Simulation summary

PBE+U predicts that calcium manganese oxide (Ca₄Mn₉O₁₇) (space group C2, No. 5) has a V/N of 12.4 Å³/atom.
When SiO2 (P3121) is measured, the volume is 12.56 Å³/atom (diffraction). rev-vdW-DF2 gives α-quartz SiO2 (space group P3121) a V/N of 12.2 Å³/atom.
Experimentally, W (Im-3m) has a volume of 15.85 Å³/atom (diffraction). RPBE gives tungsten (space group Im3̄m, No. 229) a V/N of 16.3 Å³/atom.
MACE-MPA-0 (machine-learned potential) predicts that Sr4Bi2PN (space group Amm2) has a V/N of 31.6 Å³/atom.